DFT results

Experimentally, Bi2Se3 (R-3m) has a band gap of 0.35 eV (rhombohedral alpha) and a band gap of 0.27 eV (tetradymite, 298 K). Within HSE06 hybrid DFT, paraguanajuatite (bismuth selenide) is found to have a theoretical least direct gap of 0.69 eV and a theoretical band gap with spin-orbit coupling of 0.10 eV.

Nd6Ge3Se14 (P3) was studied in HSE06 hybrid DFT (remark: 4f levels left out), where its theoretical least direct gap equals 1.88 eV and its theoretical band gap with spin-orbit coupling equals 1.74 eV.

In experiments on YTiO3 (Pnma), the band gap is 1.0 eV (Mott gap, approximate). perovskite YTiO3 was studied in r²SCAN+U, where its theoretical least direct gap equals 1.27 eV.

ilmenite-type magnesium metastannate was studied in HSE06 hybrid DFT, where its theoretical least direct gap equals 4.77 eV.

Within HSE06 hybrid DFT, Bi6NpO12 (R-3) is found to have a theoretical least direct gap of 3.17 eV.

AgCuP2S2 (P21/m) was studied in HSE06 hybrid DFT, where its theoretical least direct gap equals 0.82 eV and its theoretical band gap with spin-orbit coupling equals 0.57 eV.

Within r²SCAN+rVV10, Mg3In2Se6 (R-3m) is found to have a theoretical least direct gap of 1.18 eV.

Within HSE06 hybrid DFT, Al6C3N2 (R-3m) is found to have a theoretical least direct gap of 1.39 eV.

Rb3SmF6 (P21/c) was studied in HSE06 hybrid DFT (remark: 4f levels left out), where its theoretical least direct gap equals 8.43 eV.

Within r²SCANh, alpha-Ga4GeO8 (C2/m) is found to have a theoretical least direct gap of 4.12 eV, a theoretical band gap with spin-orbit coupling of 4.10 eV, a density of 5.70 g/cm³ and an energy above competing phases of 2 meV/atom.

When Bi2Ga4O9 (Pbam) is measured, the band gap is 2.75 eV (powder). mullite-type Bi2Ga4O9 was studied in HSE06 hybrid DFT, where its theoretical least direct gap equals 4.39 eV, its density equals 7.10 g/cm³ and its energy above competing phases equals -22 meV/atom.

Within HSE06 hybrid DFT, Sn2SeBr2 (R-3m) is found to have a theoretical least direct gap of 1.24 eV and a theoretical band gap with spin-orbit coupling of 1.17 eV.

CsLa3O5 (Pnma) was studied in HSE06 hybrid DFT, where its theoretical least direct gap equals 4.96 eV, its theoretical band gap with spin-orbit coupling equals 4.85 eV, its density equals 5.44 g/cm³ and its energy above competing phases equals 46 meV/atom.

Bi6O5F8 (P21/c) was studied in HSE06 hybrid DFT, where its theoretical least direct gap equals 4.40 eV.

Experimentally, La2Hf2O7 (Fd-3m) has a density of 7.84 g/cm³ (pyrochlore). Within HSE06 hybrid DFT, pyrochlore lanthanum hafnate (Fd-3m) is found to have a theoretical least direct gap of 5.95 eV, a density of 7.96 g/cm³ and an energy above competing phases of -66 meV/atom.

monoclinic neodymium niobate was studied in HSE06 hybrid DFT (remark: 4f levels left out), where its theoretical least direct gap equals 5.36 eV and its theoretical band gap with spin-orbit coupling equals 5.28 eV.